Formula & Space group & System & Functional & Remark & Result & observed \\
\hline
AlZn & R$\bar{3}$m, rhombohedral & biaxially strained by +3% in the (0001) plane & PBE & - & volume 16.4 Å³ per atom & - \\
Cu2FCl & P4/mmm & - & r²SCAN & - & volume 13.8 Å³ per atom & - \\
ScLiK$_2$Cl$_6$ & Fm$\bar{3}$m, cubic & - & LDA & - & volume 22.8 Å³ per atom & - \\
MoW$_2$N$_3$ & P$\bar{6}$m2, hexagonal & - & LDA & - & calculated bandgap 0.00 eV & - \\
Ru$_3$LaSi$_2$ & P6/mmm, hexagonal & biaxially strained by -1.6% in the (0001) plane & PBE & - & volume 16.7 Å³ per atom & unstrained Ru3LaSi2 (P63/m): volume 16.55 Å³/atom (diffraction) \\
Hg$_2$PF & R3m, rhombohedral & - & PBEsol & - & average DOS within approximately ±0.2 eV of the Fermi level 0.215 states/eV per atom; mean carrier speed at the Fermi energy 5.432 10⁵ m/s & - \\
Sn$_2$SeTe$_3$ & P3m1, trigonal & - & rev-vdW-DF2 & - & mass density 6.325 g cm⁻³; avg. NN distance r$_{NN}$ 2.980 Å; cell length a 4.078 Å; c-axis lattice parameter 12.75 Å; mean distance d$_{avg}$ of the 6 nearest atoms from the Sn site 3.074 Å & - \\
HfO2 & P42/nmc & - & r²SCAN & without LO-TO splitting & highest phonon wavenumber at q = 0 (without LO–TO splitting) 687 1/cm & HfO2 (P21/c): highest zone-centre phonon 773 cm⁻¹ (Raman scattering) \\
dysprosium tantalate & P2/c, monoclinic & - & PBE0 & - & net magnetic moment μ 0.83 μB/atom & - \\
ZnCdS$_2$ & P3m1, trigonal & - & HSE06@PBE & - & calculated bandgap 2.42 eV & - \\
TiRh3 & Pm-3m & - & MACE-MPA-0 (machine-learned potential) & - & VRH shear modulus G 113.2 GPa; modulus of elasticity (Hill average) 290.6 GPa; c$_{11}$ 330.4 GPa; c$_{12}$ 169.7 GPa; c$_{44}$ 142.5 GPa; Hill-averaged Poisson ratio 0.283 & - \\
IrMoGe$_2$ & P2$_1$, monoclinic & - & PET-OMAD-S (machine-learned potential) & - & bulk modulus B$_0$ 183 GPa & - \\
AlGaIn2P4 & I-4 & +2% biaxial (100) strain at constant perpendicular cell length & PET-MAD-S 1.6 (machine-learned potential) & - & strain-induced change in total energy 8.940 meV per atom; average in-plane stress (tensile positive) 2.969 GPa & - \\
SnCd$_6$AlZr$_{10}$ & P$\bar{3}$1m, trigonal & - & SevenNet-l3i5 (machine-learned potential) & - & lowest optical-branch frequency at the BZ center (negative for an imaginary mode) 13.60 1/cm & - \\
NiAs-type scandium monotelluride & - & biaxially strained by +1% in the (0001) plane & PBE & - & lowest optical-branch frequency at the BZ center (negative for an imaginary mode) 117.2 1/cm & - \\
AlGa$_2$N$_3$ & P3m1, trigonal & biaxially strained by +1.5% in the (0001) plane & PBEsol & - & lowest optical-branch frequency at the BZ center (negative for an imaginary mode) 124.7 1/cm & - \\
yttrium niobate & P$\bar{4}$m2, tetragonal & - & GW (G0W0@PBE) & - & calculated bandgap 2.77 eV & YNbO4 (C2/c): optical gap 4.3 eV (luminescence excitation spectrum) \\
AuLa & Cmcm, orthorhombic & biaxially strained by +1% in the (001) plane & vdW-DF2 & - & volume 30.5 Å³ per atom & - \\
InGaN2 & P3m1 & - & PBEsol & - & volume 13.4 Å³ per atom & - \\
Al$_{10}$Fe$_2$Sc & Cmcm, orthorhombic & - & PBE & - & volume 15.3 Å³ per atom & - \\
Zn$_4$Mg$_3$S$_3$Se$_4$ & Imm2, orthorhombic & biaxially strained by -4.5% in the (001) plane & SevenNet-l3i5 (machine-learned potential) & - & strain-induced change in total energy 19.23 meV per atom; average in-plane stress (tensile positive) -3.084 GPa & - \\
Ga$_5$CdLi$_6$ & P3m1, trigonal & - & SevenNet-0 (machine-learned potential) & without LO-TO splitting & highest phonon wavenumber at q = 0 (without LO–TO splitting) 286 1/cm & - \\
Ga$_3$PAs$_2$ & Imm2, orthorhombic & - & LDA & - & volume 21.3 Å³ per atom & - \\
Zn$_4$Cd$_3$MgO$_8$ & P3m1, trigonal & - & MACE-MPA-0 (machine-learned potential) & - & bulk modulus B$_0$ 106 GPa & - \\